Simulation summary

r2SCAN+U+rVV10 gives monoclinic Cr2O5P (space group #15) a volume of 11.1 Å³ per atom. r2SCAN gives cubic Rh2PaY (space group #225) a volume of 20.2 Å³ per atom. r2SCAN gives triclinic Al31BiBa16O64 (space group #1) a volume of 15.0 Å³ per atom. HSE06 predicts that petedunnite (ZnCaSi2O6) has a volume of 11.2 Å³ per atom. When it is measured, the volume is 11.18 Å³/atom (diffraction). r2SCAN gives orthorhombic Ni2Mn (space group #71) a volume of 11.4 Å³ per atom. r2SCAN+rVV10 predicts that Y5AsTe4 (space group I4/mmm) has a volume of 28.1 Å³ per atom. r2SCAN gives cubic Co7Ti (space group #225) a volume of 11.3 Å³ per atom. r2SCAN predicts that monoclinic Al2Ge2O7 (space group #15) has a volume of 11.5 Å³ per atom. As measured, Al2Ge2O7 (C2/c) has a volume of 11.39 Å³/atom (diffraction). r2SCAN+rVV10 predicts that hexagonal Nb2ScB6 (space group #191) has a volume of 9.3 Å³ per atom. r2SCAN predicts that NaHf3N4 (space group C2/m) has a volume of 11.8 Å³ per atom. r2SCAN gives tetragonal Pb2Pt (space group #140) a volume of 23.8 Å³ per atom. r2SCAN gives Cu2In2Te3S (space group C2) a volume of 27.8 Å³ per atom. r2SCAN predicts that rhombohedral Ir3NiNp2 (space group #166) has a volume of 17.3 Å³ per atom. r2SCAN predicts that cubic BeRh2V (space group #225) has a volume of 12.3 Å³ per atom. r2SCAN+rVV10 gives monoclinic OsIn12Zn11Ag12Se36 (space group #8) a volume of 25.8 Å³ per atom. r2SCAN gives ScSbSe (space group P4/nmm) a volume of 23.1 Å³ per atom. r2SCAN+rVV10 gives CaMgO2 (space group R-3m) a volume of 11.4 Å³ per atom. PBEsol gives SrGe7P10 (space group P1) a volume of 21.0 Å³ per atom. r2SCAN predicts that BaSr(O2)2 (space group C2/m) has a volume of 15.6 Å³ per atom. HSE06 gives rhombohedral Ge5Te6 (space group #166) a volume of 27.6 Å³ per atom. r2SCAN+rVV10 gives monoclinic ordered In0.5GaAl0.5O3 (space group #8) a volume of 10.9 Å³ per atom. r2SCAN+rVV10 predicts that trigonal Cu2Lu3CsTe6 (space group #164) has a volume of 30.5 Å³ per atom. r2SCAN+rVV10 gives MnReF6 (space group R-3) a volume of 13.1 Å³ per atom. r2SCAN gives tetragonal Al2InDy5 (space group #140) a volume of 27.4 Å³ per atom. HSE06 predicts that monoclinic Ni8Gd7SbO16 (space group #12) has a volume of 16.1 Å³ per atom. r2SCAN+rVV10 gives hexagonal Ni2ZrCaAs2 (space group #194) a volume of 17.4 Å³ per atom. r2SCAN gives rhombohedral Ta11CrN12 (space group #155) (non-spin-polarized) a volume of 10.6 Å³ per atom. r2SCAN gives trigonal Ga2CaH2 (space group #164) a volume of 14.3 Å³ per atom. r2SCAN predicts that hexagonal GaNb4C2 (space group #194) has a volume of 14.3 Å³ per atom. r2SCAN predicts that rhombohedral CuRh3Sr2 (space group #166) has a volume of 18.8 Å³ per atom. HSE06 gives Hf2Sm2O7 pyrochlore a volume of 13.5 Å³ per atom. r2SCAN gives orthorhombic Al4ZnBa3 (space group #59) a volume of 31.5 Å³ per atom.